Calculated properties

r2SCAN+rVV10 gives WSb2F (C2/m) a formation energy of -0.76 eV per atom. r2SCAN gives a (100)-oriented surface of BeAl2O4 (beryllium aluminate) (Fd-3m) a surface energy of 1.69 J/m². r2SCAN+U predicts that FeMoO4 (iron(II) molybdate) (P2/c) (remark: not an altermagnet) has a spin polarisation of a current along its best direction of 0.00 %, a largest altermagnetic splitting of 0.00 eV and a mean altermagnetic splitting of 0.000 eV. r2SCAN+rVV10 gives HoOCl (holmium oxychloride) (Pmmn) a volume of 21.2 Å³ per atom. Measurements on HoOCl (P4/nmm) find a volume of 16.68 Å³/atom (diffraction). r2SCAN predicts that Gd2HfO5 (Cmcm) has a calculated band gap of 4.25 eV. r2SCAN+U gives NiIn2O5 (P21/c) a formation energy of -1.27 eV per atom. r2SCAN+rVV10 predicts that Al2RhSe5 (Pbam) has a formation energy of -0.72 eV per atom. r2SCAN+U+rVV10 predicts that CrTiF8 (P-1) has a density of 3.45 g/cm³ and an energy above competing phases of 2 meV/atom.